Measurements on FeAsO4 (P21/c) find a volume of 12.36 Å³/atom (diffraction). Within r2SCAN+U, iron(III) arsenate [#7] is found to have a volume of 17.1 Å³/atom.